Computed values

Compound  Symmetry  Theory  Remark  Result  experiment
orthorhombic Li₂Ga₂TiGeO₈  P222₁, orthorhombic  r²SCAN  -  bulk modulus B0 145 GPa  -
monoclinic CuNbO₄  P2/c, monoclinic  HSE06  -  computed band-gap energy 2.0 eV  -
cubic Co₂FeSi  Fm3̄m, cubic  r²SCAN  -  volume per atom 11 Å³ per atom  -
tetragonal RaCu₂O₄  P4/mnc, tetragonal  r²SCAN+U  -  magnetization M 0.0 Bohr magnetons per atom  -
Zr5Al13Ge2  I-4  r²SCAN  -  E_form -0.5 eV atom⁻¹  -
CaIn2S4  Cccm  HSE06  -  computed minimum vertical gap between the valence and conduction bands 3.25 eV  CaIn2S4 (Fd-3m): optical gap 2.03 eV (powder, direct, hydrothermal microspheres, UV-Vis DRS Tauc plot)
vanadium dioxide(B)  C2/m, monoclinic  r²SCAN  -  elastic shear modulus 65 GPa; elastic modulus 173 GPa  -
Th3TiN4  Pmmm  r²SCAN  -  E_form -1.7 eV atom⁻¹  -
monoclinic Hf₁₀Ta₂Be₄HgSi₈Te₄  C2/m, monoclinic  r²SCAN+rVV10  -  elastic shear modulus 44 GPa; elastic modulus 102 GPa  -
Rb2NaRuBr6  C2/m  r²SCAN+rVV10  -  ρ_calc 4.17 g/cm³; formation energy ΔEcp relative to the most competing phases 22 meV/atom; cohesive energy Ec 3.16 eV atom⁻¹  -
chalcopyrite silver indium diselenide  -  r²SCAN+rVV10  -  volume per atom 28 Å³ per atom  volume 27.27 Å³/atom (diffraction)
monoclinic Ba₁₀La₂Cu₃O₆N₆  C2/m, monoclinic  r²SCAN  the magnetic order is undecided  maximum local magnetic moment 0.11 μ_B; saturation magnetisation μ_0M_s 0.02 T; Fermi-level spin polarization magnitude 84 %  -